Calculated properties

According to PBEsol, the point defect As_Si (next to 4 Si) in Si3C [No. 115] (+1.2% biaxial strain in the (001) plane, 1/24 doping) has a cell parameter a of 3.454 Å, a unit-cell parameter c of 4.953 Å, an avg. dopant–NN distance (4 neighbors) of 2.338 Å and a ΔV/V (per-atom volumes) of -0.179 %. At the r2SCAN level, N substituting for O (6-fold site) in Sr2ZrTiO6 [I4/m] (16.7% N) shows a cell parameter a of 5.658 Å, a unit-cell parameter c of 8.264 Å, an avg. dopant–NN distance (2 neighbors) of 2.088 Å and a ΔV/V (per-atom volumes) of 2.102 %. At the PBEsol level, InBNSb [No. 160] shows a cell parameter a of 3.617 Å and a unit-cell parameter c of 18.09 Å. According to PBE, silica [No. 1] has a cell parameter a of 4.962 Å, a b lattice parameter of 7.146 Å and a unit-cell parameter c of 7.146 Å. At the PBEsol level, β-diniobium nitride shows a cell parameter a of 5.262 Å and a unit-cell parameter c of 4.944 Å. In experiments on Nb2N (P-31m), a = 5.267, c = 4.988 Å (β). According to PBE, BaSr2P2O8 [R-3m] has a cell parameter a of 5.520 Å and a unit-cell parameter c of 20.50 Å. At the PBEsol level, SiSn [R3m] shows a cell parameter a of 4.222 Å and a unit-cell parameter c of 52.12 Å. At the PBE level, RbCuHfN2 [P-4m2] shows a cell parameter a of 3.776 Å and a unit-cell parameter c of 6.608 Å. According to PBE, the point defect As_P (8-fold site) in Sc3P2 (scandium phosphide) [No. 83] (As doping level: 6.25%) has a cell parameter a of 10.12 Å, a unit-cell parameter c of 3.769 Å, an avg. dopant–NN distance (8 neighbors) of 2.866 Å and a ΔV/V (per-atom volumes) of 0.475 %. At the r2SCAN level, Ca substituting for Ba in Ba2HfZrO6 [P4/mmm] (1 in 6) shows a cell parameter a of 4.174 Å, a unit-cell parameter c of 8.339 Å and a ΔV/V (per-atom volumes) of -0.891 %. At the PBEsol level, the point defect Pt_Ni in hcp nickel (Pt doping level: 6.25%) shows a cell parameter a of 2.472 Å, a unit-cell parameter c of 4.060 Å, an avg. dopant–NN distance (12 neighbors) of 2.514 Å and a ΔV/V (per-atom volumes) of 3.296 %. According to PBEsol, TaNbP4 (tantalum niobium phosphide) [No. 8] has a cell parameter a of 8.822 Å, a b lattice parameter of 3.245 Å, a unit-cell parameter c of 7.479 Å, a ρ_calc of 7.062 g/cm³, a mean NN distance of 2.446 Å and a conventional unit-cell parameter β of 119.1 °. According to r2SCAN, beta-molybdenum disilicide has a cell parameter a of 4.587 Å, a unit-cell parameter c of 6.578 Å, a ρ_calc of 6.322 g/cm³, a mean NN distance of 2.556 Å and a shortest interatomic distance d_min of 2.550 Å. Experimentally, MoSi2 (P6222) has a = 4.642 Å (CrSi2 type (C40), high-temperature) and a density of 6.29 g/cm³ (C40, hexagonal, X-ray). According to PBEsol, intermetallic AgAl4 [No. 12] has a cell parameter a of 9.405 Å, a b lattice parameter of 2.855 Å, a unit-cell parameter c of 6.987 Å, a ρ_calc of 4.393 g/cm³, a mean NN distance of 2.806 Å and a conventional unit-cell parameter β of 119.6 °. According to PBE+D3(BJ), the point defect Sb_Te in In2Ga2Se3Te [No. 156] (site fraction 1/4) has a cell parameter a of 3.976 Å, a unit-cell parameter c of 16.51 Å, an avg. dopant–NN distance (3 neighbors) of 2.634 Å and a ΔV/V (per-atom volumes) of -0.901 %. At the r2SCAN level, WSnS4 (tungsten tin sulfide) [No. 74] shows a cell parameter a of 6.772 Å, a b lattice parameter of 7.609 Å, a unit-cell parameter c of 10.66 Å, a ρ_calc of 5.208 g/cm³, a mean NN distance of 2.436 Å and a mean Sn–neighbor distance (6 nearest neighbors) of 2.633 Å. At the PBEsol level, intermetallic AgZn [No. 166] shows a cell parameter a of 2.841 Å, a unit-cell parameter c of 13.14 Å, a ρ_calc of 9.390 g/cm³, a mean NN distance of 2.737 Å and a mean Ag–neighbor distance (12 nearest neighbors) of 2.789 Å. According to PBE, the point defect N_O (site 2 of 6) in Ga3AlO6 (gallium aluminum oxide) [No. 8] (site fraction 1/18) has a cell parameter a of 12.46 Å, a b lattice parameter of 3.068 Å, a unit-cell parameter c of 5.801 Å, an avg. dopant–NN distance (3 neighbors) of 1.904 Å and a ΔV/V (per-atom volumes) of 0.678 %. At the PBE+D3(BJ) level, WMoO2S2 [P-6m2] (under -1% of biaxial strain in the (0001) plane (on the ordered crystal's own axes)) shows a cell parameter a of 2.939 Å and a unit-cell parameter c of 11.30 Å. According to PBEsol, the point defect Cl_O in zinc-blende ZnO (Cl doping level: 25%) has a cell parameter a of 4.823 Å, an avg. dopant–NN distance (4 neighbors) of 2.463 Å and a ΔV/V (per-atom volumes) of 18.98 %. At the PBEsol level, the point defect Ge_N (site 1 of 2) in beta-tin nitride (site fraction 1/16) shows a cell parameter a of 9.039 Å, a unit-cell parameter c of 3.433 Å, an avg. dopant–NN distance (3 neighbors) of 2.386 Å and a ΔV/V (per-atom volumes) of 4.729 %. At the PBEsol level, the point defect Te_Sb in magnesium silver antimonide [No. 119] (+1.2% biaxial strain in the (001) plane, 1/8 doping) shows a cell parameter a of 4.631 Å, a unit-cell parameter c of 6.416 Å, an avg. dopant–NN distance (4 neighbors) of 2.869 Å and a ΔV/V (per-atom volumes) of 0.762 %. At the PBE level, a thin (10-10)-oriented layer of PtSb (platinum antimonide) (roughly 11 angstroms thick) shows a cell parameter a of 4.227 Å, a b lattice parameter of 5.537 Å, a mean NN distance of 2.747 Å and a distance between the outermost atomic planes of 9.387 Å. At the PBE level, the point defect In_Cd in CdMgTe2 (cadmium magnesium telluride) [No. 156] (In doping level: 11.1%) shows a cell parameter a of 4.663 Å, a unit-cell parameter c of 7.596 Å, an avg. dopant–NN distance (4 neighbors) of 2.982 Å and a ΔV/V (per-atom volumes) of 1.097 %. According to PBE+D3(BJ), Ta2ZnS4 (tantalum zinc sulfide) [No. 164] has a cell parameter a of 3.361 Å, a unit-cell parameter c of 12.05 Å, a ρ_calc of 7.825 g/cm³, a mean NN distance of 2.473 Å and an average layer spacing d_avg of 12.05 Å. At the PBE level, Cu substituting for Zn (site 2 of 2) in MgCdZn2O4 [Cm] (1 in 8) shows a cell parameter a of 12.19 Å, a b lattice parameter of 3.388 Å, a unit-cell parameter c of 5.835 Å, an avg. dopant–NN distance (4 neighbors) of 2.032 Å and a ΔV/V (per-atom volumes) of -0.334 %. According to PBE, InGa3As2Sb2 [No. 160] has a cell parameter a of 4.315 Å and a unit-cell parameter c of 42.26 Å. According to PBEsol, intermetallic Ti4Nb3Al9 [No. 123] has a cell parameter a of 5.597 Å and a unit-cell parameter c of 8.146 Å. As measured, it has a = 5.607, c = 8.27 Å (X-ray diffraction). According to PBEsol, CsTlP2S6 [No. 44] has a cell parameter a of 7.078 Å, a b lattice parameter of 9.063 Å, a unit-cell parameter c of 8.343 Å, a ρ_calc of 3.671 g/cm³, a mean NN distance of 2.296 Å and a shortest interatomic distance d_min of 1.987 Å. At the LDA level, In3AlO6 (indium aluminum oxide) [No. 146] shows a cell parameter a of 5.279 Å, a unit-cell parameter c of 13.89 Å, a ρ_calc of 6.948 g/cm³, a mean NN distance of 1.976 Å and a mean In–neighbor distance (6 nearest neighbors) of 2.167 Å. According to PBE, the point defect N_O (6-fold site) in Sr2HfTiO6 (strontium hafnium titanium oxide) [No. 87] (site fraction 1/18) has a cell parameter a of 5.672 Å, a unit-cell parameter c of 8.172 Å, an avg. dopant–NN distance (2 neighbors) of 2.059 Å and a ΔV/V (per-atom volumes) of 0.685 %. According to PBE+D3(BJ), the point defect In_Ta in TaMoS3Te [No. 156] (site fraction 1/4) has a cell parameter a of 3.353 Å, a unit-cell parameter c of 12.33 Å, an avg. dopant–NN distance (6 neighbors) of 2.600 Å and a ΔV/V (per-atom volumes) of 2.539 %.